DFT results

ScNbO4 [I41/a]; MACE-MPA-0 (machine-learned potential); average volume per atom: 11.4 Å³ per atom
Zn4SeS2Te [Amm2]; GGA-PBEsol; average volume per atom: 22.1 Å³ per atom
α-Al2O3; rigid-ion Morse (force field); average volume per atom: 8.3 Å³ per atom; vs experiment: volume 8.47 Å³/atom (diffraction)
MoW2Al [Imm2]; r²SCAN; average volume per atom: 15.5 Å³ per atom
Ta2O5 [Cmmm]; MACE-MPA-0 (machine-learned potential); average volume per atom: 14.2 Å³ per atom; vs experiment: Ta2O5 (Pmmm): volume 12.73 Å³/atom (diffraction)
Cs4HfZrIBr11 [Cm]; PET-OMat-S+D3(BJ) (machine-learned potential); average volume per atom: 36.6 Å³ per atom
alpha-NiS [P63/mmc]; GGA-PBE; average volume per atom: 13.4 Å³ per atom; vs experiment: volume 13.71 Å³/atom (300 K, diffraction)
pyrite-type PtSb2; GGA-PBE; average volume per atom: 23.4 Å³ per atom; vs experiment: volume 22.28 Å³/atom (diffraction)
PtNi2Si6 [P-3m1]; SevenNet-l3i5 (machine-learned potential); average volume per atom: 14.2 Å³ per atom
AgLiCl2 [R-3m]; GGA-PBEsol; average volume per atom: 18.4 Å³ per atom
TiAu4 [I4/m]; GGA-PBEsol; average volume per atom: 16.7 Å³ per atom
CoPt2NiSi2 [R3m]; GGA-PBE; average volume per atom: 13.9 Å³ per atom
Co [Fm-3m]; DFT-LDA; average volume per atom: 10.0 Å³ per atom; vs experiment: volume 11.17 Å³/atom (diffraction)
TiRu2Al [P4/mmm]; r²SCAN; average volume per atom: 13.9 Å³ per atom
HfCoNiSi2 [I-4m2]; MACE-MPA-0 (machine-learned potential); average volume per atom: 13.6 Å³ per atom
orthorhombic GeSe; rev-vdW-DF2; average volume per atom: 23.6 Å³ per atom; vs experiment: volume 22.57 Å³/atom (diffraction)
AgSb3 [Pm-3m]; PET-OMat-S (machine-learned potential); average volume per atom: 25.6 Å³ per atom
ordered ZnSn0.5Ge0.5O3 [R3]; rigid-ion Morse (force field); average volume per atom: 10.4 Å³ per atom
TaTi3 [Fm-3m]; MACE-MPA-0 (machine-learned potential); average volume per atom: 17.2 Å³ per atom
rhombohedral Bi; r2SCAN+D3(BJ); average volume per atom: 35.6 Å³ per atom; vs experiment: volume 35.38 Å³/atom (diffraction)
cubic ZnS; PBE+D3(BJ); average volume per atom: 19.5 Å³ per atom; vs experiment: volume 19.78 Å³/atom (diffraction)
In3GaN4 [P-43m]; GFN1-xTB (tight binding); average volume per atom: 16.1 Å³ per atom
NiCdSn2 [P-3m1]; vdW-DF2; average volume per atom: 25.4 Å³ per atom
ordered CdZnSn0.5Ge0.5O4 [Pmm2]; GGA-PBEsol; average volume per atom: 12.4 Å³ per atom